We ran MACE-MPA-0 (machine-learned potential) on CoNiV6 (#200) and found that its formation energy from the elements is -0.16 eV/atom. When CCo2Mn6N (#123) is calculated with revPBE, the net magnetization is 1.91 μB/atom. We ran PBE+D3(BJ) on MoS3SeW (#156) and found that its volume per atom is 17.9 A^3/atom. We ran PBEsol on V2InC (P63/mmc) (+1.5% uniaxial strain along [1-100]) and found that its average strain perpendicular to the loading direction is -0.343 %. When RuNiCu (Fmm2) (at 10 GPa) is calculated with PET-OMAD-S (machine-learned potential), the volume per atom is 11.5 A^3/atom. We ran PBE on Cd4MgS5 (#119) (same cell size and shape as MgCd4Se5) and found that its calculated lowest direct bandgap is 1.246 eV. We ran GFN1-xTB (tight binding) on NiSi2 (#225) ((111) biaxial strain, ε_∥ = +2%, ε_⊥ = 0) and found that its lowest optical phonon frequency at Γ (imaginary shown as negative) is 140.4 1/cm. When Sb2SiSn (#160) is calculated with PBE+D3(BJ) (remark: doubtful: differences from other cells or methods may come from unequal k-meshes, smearings or other settings), the lowest optical phonon frequency at Γ (imaginary shown as negative) is 31.11 1/cm. When TaNb3As2P2 (Pmm2) (-3.6% biaxial strain in the (001) plane, other dimensions held) is calculated with r2SCAN, the mean distance to the closest neighbouring atom is 2.505 Å, the minimum first-shell distance around P is 2.481 Å and the d_max from P to its first coordination shell is 2.494 Å. When CoNiRu2 (#10) is calculated with AM05, the net magnetization is 0.61 μB/atom. When Ag2InSbO5 (P4mm) is calculated with CHGNet 0.3.0 (machine-learned potential), the G_H is 18.47 GPa, the E_VRH is 51.71 GPa, the c11 is 162.6 GPa, the c12 is 86.10 GPa, the c13 is 53.15 GPa and the c33 is 100.6 GPa. We ran PET-OMAD-S (machine-learned potential) on CF5Y3 (#189) (under an applied pressure of 6 GPa) and found that its volume per atom is 13.2 A^3/atom. We ran RPBE on CoCu3 (#47) (biaxial ε_∥ = +3%, (001) plane) and found that its calculated energy band gap is 0.00 eV. We ran PBE+D3(BJ) on S2Ti (#164) (same cell size and shape as SnS2) and found that its G_H is 15.03 GPa, its E_VRH is 29.30 GPa, its c11 is 75.26 GPa, its c12 is 1.54 GPa and its c13 is -4.95 GPa. When CdIn8Ni (#21) is calculated with PET-OMat-S (machine-learned potential) (remark: without LO-TO splitting), the highest optical phonon frequency at Γ is 170 1/cm. When Pb2SSe (#166) is calculated with HSE06, the calculated energy band gap is 0.67 eV. As measured, PbS0.5Se0.5 (alloy, Fm-3m) has a band gap of 0.33 eV (300 K). When CdHg3S3Se3Zn2 (#157) is calculated with PBEsol (remark: doubtful: the gap is so narrow that the bands may be crossed or inverted), the calculated lowest direct bandgap is 0.117 eV. We ran PBEsol on LaNbO8TaY (#3) (biaxial ε_∥ = +1.5%, (001) plane) and found that its calculated energy band gap is 3.50 eV. We ran vdW-DF on TaRuIrCo (Pmmm) and found that its calculated energy band gap is 0.00 eV. We ran PBE on FNTi (#216) (remark: doubtful: it includes the strain energy of another functional's geometry) and found that its formation energy from the elements is -1.83 eV/atom. When CsCl-type TaW is calculated with PBEsol, the density of states within about 0.2 eV of the Fermi energy is 0.684 states/eV per atom, the mean carrier speed at the Fermi energy is 7.137 10⁵ m/s, the G_H is 79.83 GPa, the E_VRH is 217.7 GPa, the c11 is 391.3 GPa and the c12 is 202.4 GPa. When Be2C (Fm-3m) (-1.5% uniaxial strain along [110]) is calculated with PBE, the volume per atom is 6.7 A^3/atom. In experiments on unstrained Be2C (Fm-3m), the volume is 6.77 Å³/atom (diffraction). We ran PBE on O4SiSn (#216) and found that its volume per atom is 22.7 A^3/atom. We ran PBE on Pb3ZrTi2O9 (P4/mmm) (remark: doubtful) and found that its hole conductivity effective mass (directional harmonic mean) is 1.636 mₑ.